Formula	Space group	System	Theory	Remark	Result	experiment
Zr6FeCd5	No. 71	-	HSE06	-	density of electronic states g(E) within roughly 0.4 eV on either side of the Fermi level 0.415 states/eV per atom	-
TlYbSe2	No. 194	-	HSE06	-	atomic volume 28.1 A^3/atom	-
yttrium aluminum garnet (YAG)	-	-	r2SCAN	-	atomic volume 10.8 A^3/atom	volume = 10.82 Å³/atom (296 K, diffraction)
KMg4As3	No. 166	at the lattice parameters of KMg4Sb3	PBEsol	doubtful: the gap is so narrow that the bands may be inverted	average electron effective mass 0.07 m0	-
Al4B3Sb7	No. 44	-	r2SCAN	-	reciprocal of the direction-averaged inverse hole effective mass 0.151 m0; isotropic shear modulus μ (Hill approximation) 45.39 GPa; E_VRH 111.7 GPa; Poisson's ratio νH in the Hill approximation 0.231; empirical-model Hv 6.855 GPa	-
TaNbTe4	R3m	-	LDA	-	density of electronic states g(E) within roughly 0.2 eV on either side of the Fermi level 0.665 states/eV per atom	-
C6H14N8NiO2	P21/c	-	r2SCAN+rVV10	doubtful	c-axis lattice parameter 14.79 Å	a = 5.438, b = 6.677, c = 15.437 Å (single crystal, 100 K, single-crystal X-ray diffraction, on the paper's own axes)
ordered GaP0.8Sb0.2	No. 160	-	PBEsol	-	atomic volume 21.6 A^3/atom	-
LuYMg6	No. 123	-	LAK	doubtful: it includes the strain energy of another functional's geometry	formation energy -0.05 eV atom⁻¹	-
Ti5Cr3	No. 123	-	r2SCAN	-	formation energy 0.19 eV atom⁻¹	-
BaSiN2O8	No. 12	-	HSE06	-	calculated density 4.164 g/cc; average nearest-neighbor distance 1.507 Å; a-axis length 7.320 Å; lattice parameter b 4.686 Å; c-axis lattice parameter 7.531 Å; lattice angle β of the conventional cell 97.21 degrees	-
TiNb2Ru4Al	R-3m	-1% biaxial strain in the (0001) plane	SevenNet-0 (machine-learned potential)	-	E(ε) − E(0) 1.851 meV/atom; average in-plane normal stress (+ tensile, − compressive) -1.963 GPa	-
NbNi2Zn3	No. 123	-	PBEsol	without LO-TO splitting	highest phonon wavenumber at q = 0 (without LO–TO splitting) 256 cm⁻¹	-
IrCu5	R32	-	PET-MAD-S 1.6 (machine-learned potential)	-	atomic volume 12.1 A^3/atom	-
Cd2SnGeP4	No. 40	-	r2SCAN	-	atomic volume 24.3 A^3/atom	-
MgNiGa5	No. 123	-	r2SCAN	-	lowest Γ-point phonon frequency excluding acoustic modes (imaginary reported as negative) 79.06 cm⁻¹	-
brannerite-type zinc metavanadate	-	+2% strain along the [001] axis, no transverse cell relaxation	r2SCAN	-	average electron effective mass 1.73 m0	-
Ru3OsTe4Se4	C2/m	-0.75% uniaxial strain along [100]	HSE06	-	calculated band-gap energy 0.65 eV	-
Sc5Sb4S	No. 71	-	r2SCAN	-	density of electronic states g(E) within roughly 0.2 eV on either side of the Fermi level 0.263 states/eV per atom	-
Pu3Sn	No. 99	-	r2SCAN	-	atomic volume 26.4 A^3/atom	-
Rb2KNbO4	No. 121	-	PBEsol	-	lowest Γ-point phonon frequency excluding acoustic modes (imaginary reported as negative) 61.07 cm⁻¹	-
SiO2 (silica)	No. 182	uniaxial [1-100] strain of -1%	Vashishta (force field)	-	atomic volume 15.0 A^3/atom	unstrained SiO2 (P3221): volume = 12.55 Å³/atom (diffraction)
Al2GeSe	No. 122	-	r2SCAN+D3(BJ)	-	average electron effective mass 0.33 m0	-
MnNi2	C2/m	+2.25% uniaxial strain along [010], other dimensions held	PBEsol	-	density of electronic states g(E) within roughly 0.4 eV on either side of the Fermi level 1.185 states/eV per atom; largest on-site spin moment 2.829 Bohr magnetons; E(ε) − E(0) 4.879 meV/atom; uniaxial stress σ (positive in tension) 6.566 GPa	-